Simulation summary

Calculations on hexagonal Lu3CuGeS7 [P6_3] (5 GPa) with DFT-PBEsol yield a calculated minimum direct band gap of 1.604 eV.
With DFT-PBEsol, we obtain for In5GaP3Sb3 [Pmm2] an atomic volume of 29 Å³ per atom.
Calculations on Pt2Co2GeSi3 [Pm] (+3.6% shear strain between [001] and [010]) with PET-OMAD-S (machine-learned potential) yield an E(ε) − E(0) of 5.848 meV per atom and a shear component of the stress tensor of 3.877 GPa.
Calculations on triclinic Y4N2STeSe [P-1] (P-1-ordered, unlike-pair fraction 60%) with DFT-r2SCAN yield an atomic volume of 23 Å³ per atom.
With r²SCAN+rVV10, we obtain for graphite (carbon) [P6_3/mmc] an atomic volume of 9 Å³ per atom. In the lab, it shows a volume of 8.82 Å³/atom (diffraction).
With rVV10+SOC, we obtain for Fe3SnTe2 [P63/mmc] a total magnetic moment per atom of 1.1 Bohr magnetons per atom.
With DFT-r2SCAN, we obtain for trigonal AuAgCo6In4 [P3m1] an atomic volume of 16 Å³ per atom.
Calculations on orthorhombic Sc2PtCoGa4 [Amm2] with DFT-r2SCAN yield a density of states within about 0.2 eV of the Fermi energy of 0.571 states/eV per atom.